Simulation summary

With PBE, we obtain for cubic perovskite CaSnO3 [Pm-3m] a volume of 13 Å³/atom. Measurements on it find a volume of 10.97 Å³/atom (diffraction).